Simulation summary

With AK13, we obtain for AlBNAs (space group Amm2, No. 38) an average high-frequency dielectric constant of 5.280 and a n∞ (orientational average) of 2.298.
With PBEsol, we obtain for Zr2Pt2GaAs (space group I-42d) (remark: doubtful) an average high-frequency dielectric constant of 18.64, an isotropic average of the lattice thermal conductivity tensor at room temperature of 11.06 W/m-K, a lattice contribution to the thermal conductivity normal to the c axis at room temperature of 11.21 W/m-K, a c-axis κ_lat at room temperature of 10.78 W/m-K, an isotropic average of the lattice thermal conductivity tensor at room temperature in the absence of isotopic disorder of 11.22 W/m-K and a n∞ (orientational average) of 4.317.
Calculations on rock-salt zinc monoxide with PBEsol yield an average high-frequency dielectric constant of 5.420, a n∞ (orientational average) of 2.328 and a refractive index difference ne − no of 0.000. When ZnO (P63mc) is measured, the electronic permittivity is 3.7. When ZnO (hexagonal, P63mc) is measured, the size of the birefringence is 0.016 (at 589 nm). When ZnO (phase not stated) is measured, the refractive index is 1.99 (powder, pigment, direction-averaged).
Calculations on Y2ScAg3O6 (space group C2/m, No. 12) with PBEsol yield an average high-frequency dielectric constant of 5.465 and a n∞ (orientational average) of 2.338.
With r2SCAN+D3(BJ), we obtain for ordered K0.5Na0.5NbO3 (space group Pm, No. 6) an average high-frequency dielectric constant of 4.844 and a n∞ (orientational average) of 2.201. Experiment gives K0.5Na0.5NbO3 (alloy, Amm2) an electronic permittivity of 4.8 (99% dense, 295 K, oscillator fit to infrared reflectivity and THz spectra). Experiment gives K0.5Na0.5NbO3 (alloy, Amm2) a refractive index of 2.23 (film, at 670 nm, along c, 298 K, approximate value, waveguide refractometry).
With LDA, we obtain for potassium acid fluoride (KHF2) (space group R-3m, No. 166) an average high-frequency dielectric constant of 1.724, a n∞ (orientational average) of 1.313 and a refractive index difference ne − no of 0.040. As measured, KHF2 (I4/mcm) has a refractive index of 1.354 (single crystal, at 589 nm, in the basal plane).
Calculations on Ba2Lu2O5 (space group P4/mmm) with r2SCAN yield an average high-frequency dielectric constant of 4.016, a n∞ (orientational average) of 2.004 and a refractive index difference ne − no of 0.034.
Calculations on CaSb2S3O (space group Cm, No. 8) with r2SCAN+D3(BJ)-ATM yield an average high-frequency dielectric constant of 6.065 and a n∞ (orientational average) of 2.463.